Calculated properties

We ran vdW-DF-C09 on rocksalt SnSb and found that its average DOS within approximately ±0.2 eV of the Fermi level is 0.449 states/eV per atom, its avg. Fermi velocity vF is 13.51 10⁵ m/s, its modulus of rigidity (Hill average) is 27.23 GPa, its VRH-averaged elastic modulus E is 70.35 GPa, its Hill-averaged Poisson ratio is 0.292 and its longitudinal wave velocity of the polycrystalline aggregate is 3.675 km s⁻¹. When ScB3N4 [Cm] is calculated with DFT-PBEsol, the atomic volume is 8.5 Å³ per atom. When Ti4CoPd [P4/mmm] is calculated with DFT (r2SCAN), the aggregate shear-wave velocity VS is 3.174 km s⁻¹ and the elastic Debye temperature θD is 426.5 K. When HfZrO2Se2 [Pmm2] (at 2.5 GPa) is calculated with vdW-DF-cx, the atomic volume is 19.3 Å³ per atom. We ran hybrid DFT (HSE06) on Ba2TaGeO6 [P4/mmm] and found that its calculated band gap Eg is 0.00 eV. We ran PET-OMat-S (machine-learned potential) on Cu2CdTiTe4 [I-42m] and found that its atomic volume is 29.5 Å³ per atom. We ran MACE-MPA-0 (machine-learned potential) on Ba2CaRuSe6 [I4/m] and found that its bulk modulus is 48 GPa. We ran SevenNet-l3i5 (machine-learned potential) on Hf4Ni4BiSb3 [Pmm2] (remark: doubtful: it includes the strain energy of another functional's geometry) and found that its energy relative to the Fmm2 ordering is -0.539 meV atom⁻¹. We ran GFN1-xTB (tight binding) on BiSe2 [P-1] (external pressure of 2 GPa) and found that its atomic volume is 23.8 Å³ per atom. We ran DFT-PBEsol on FeW3 [Fm-3m] and found that its atomic volume is 14.6 Å³ per atom. We ran DFT (LDA) on Hg3ZnS2Te2 [P3m1] (under biaxial strain of -1.2% in the (0001) plane) and found that its atomic volume is 26.8 Å³ per atom. As measured, C14H6Mn2O6 (P-1) at ambient pressure has a volume of 12.14 Å³/atom (150 K, diffraction). When C14H6Mn2O6 [P-1] (external pressure of 3 GPa) is calculated with r2SCAN+rVV10, the atomic volume is 9.9 Å³ per atom. When Sc4NO3 [Pm-3m] is calculated with GAM, the atomic volume is 11.5 Å³ per atom. We ran BEEF-vdW on SrZn2InGe [I4mm] (same cell size and shape as SrMg2InGe) and found that its average DOS within approximately ±0.2 eV of the Fermi level is 0.244 states/eV per atom. We ran hybrid DFT (HSE06) on Au8Ag [I4/mmm] ([110] axis strained uniaxially by +0.5%) and found that its calculated band gap Eg is 0.00 eV. We ran PET-OMat-S (machine-learned potential) on MnFePdNi5 [P4/mmm] and found that its bulk modulus is 134 GPa.